DFT results

At the MACE-MPA-0 (machine-learned potential) level, Ti3CN2 (C2/c) shows a volume per atom of 9.7 Å^3/atom. At the GGA-PBE level, the (100) surface of TiNbSi2 (Immm) (3.6 Å film) shows a density of states within about 0.2 eV of the Fermi energy of 1.150 states/eV per atom. According to rev-vdW-DF2, the (11-20) facet of AlB2 (P6/mmm) (9.0 Å thick layer) has a computed bandgap of 0.00 eV. According to GGA-PBE, a neutral Nb vacancy (V_{Nb}) in anti-NiAs-type NbN (simulation box of 36 atoms) has a density of states within about 0.4 eV of the Fermi energy of 0.273 states/eV per atom. According to GGA-PBEsol, In replacing Ge (In_{Ge}) in ordered Ge1.5Si1.5N4 (P-6) (substitution level 1/6) has a ΔE_sub of 2.94 eV. According to GGA-PBEsol, a neutral Ca vacancy (V_{Ca}) in CaMn2Te3 (P-3m1) (simulation box of 24 atoms) (remark: not the ground state) has a density of states within about 0.4 eV of the Fermi energy of 0.467 states/eV per atom, a spin polarization around the Fermi energy of 27.44 %, a M_tot per cell of 37.1 μ_B and a maximum site-projected spin moment of 4.218 μ_B. According to PET-OMat-S (machine-learned potential), Co5Pt (P2/m) has a volume per atom of 11.8 Å^3/atom. At the r2SCAN+rVV10 level, HfTiVN3 (P3m1) (remark: doubtful) shows a density of states within about 0.2 eV of the Fermi energy of 0.495 states/eV per atom. At the rev-vdW-DF2 level, an ultrathin sheet of BN (P-6m2) (1-layer) shows an ionisation energy of 5.97 eV. According to WC, the (100) facet of Ni2B (I4/mcm) (4.9 Å thick layer) has a density of states within about 0.2 eV of the Fermi energy of 0.605 states/eV per atom. According to PBE+D4, the (10-10) facet of ZnO (11.4 Å thick layer) (remark: doubtful: it includes the strain energy of another functional's geometry) has a surface energy per unit area of 1.11 J m-2. According to PBE+D3(BJ), an ultrathin sheet of BiIn2SbTe6 (Cm) (thickness of 2 layers) has a mean NN distance of 2.977 angstrom, a height difference Δz between the highest and lowest atoms of 17.18 angstrom and an average interlayer spacing of 9.917 angstrom. At the GGA-PBEsol level, a neutral O vacancy (V_{O}) (site 3 of 3) in ordered Ba0.2Sr0.8O (Immm) (simulation box of 30 atoms) shows a mean outward NN displacement Δr around the defect of 0.086 angstrom and a largest displacement magnitude among host-lattice atoms of 0.095 angstrom. At the GGA-PBE level, the (100) surface of ZrO2 (P42/nmc) (5.4 Å film) shows an electron affinity χ of 2.30 eV. Experimentally, ZrO2 (phase not stated) has an electron affinity of 2.07 eV. According to GGA-PBEsol, the (001) facet of scheelite-type CaSeO4 (11.6 Å thick layer) has an ionisation energy of 7.60 eV. At the PBE+D3(BJ) level, the (110) surface of zinc-blende GaP (F-43m) (9.6 Å film) shows an ionisation energy of 5.29 eV. Experimentally, it has an ionisation energy of 6.01 eV ((110) face). At the rev-vdW-DF2 level, an ultrathin sheet of NiGa2S4 (P-3m1) (1-layer) shows a mean NN distance of 2.282 angstrom, a height difference Δz between the highest and lowest atoms of 8.898 angstrom and a lattice constant a of 3.616 angstrom. According to r2SCAN+D3(BJ), HfZrSn2S8 (Pm) has a computed bandgap of 1.30 eV. According to GGA-PBE, Sc4In2YGaN8 (Immm) has an E_mix (ref. Sc2InYN4 and Sc2InGaN4, both Cmmm) of 13.59 meV atom⁻¹. At the PET-MAD-S 1.6 (machine-learned potential) level, Zr3Ru3V2Si (P-6) shows a Voigt–Reuss–Hill shear modulus of 45.98 GPa, an isotropic Young's modulus in the Voigt–Reuss–Hill (VRH) scheme of 126.4 GPa and a highest zone-center phonon frequency of the computed cell of 366.6 1/cm. According to optB88-vdW, the (100) surface of NdRh2Si2 (I4/mmm) (6.1 Å film) has an E_vac − E_F of 3.90 eV. At the DFT-LDA level, the (010) facet of orthorhombic Cd2SnO4 (5.0 Å thick layer) shows an ionisation energy of 6.04 eV. At the AM05 level, the (111) facet of α-Sn (Fd-3m) (H-passivated thin film, t = 11.5 Å) shows an ionisation energy of 4.48 eV. According to r²SCAN, the (10-10) facet of 2H-AlP (13.4 Å thick layer) has a computed bandgap of 2.08 eV. In the lab, bulk AlP (F-43m) shows a band gap of 2.45 eV (300 K, indirect absorption edge).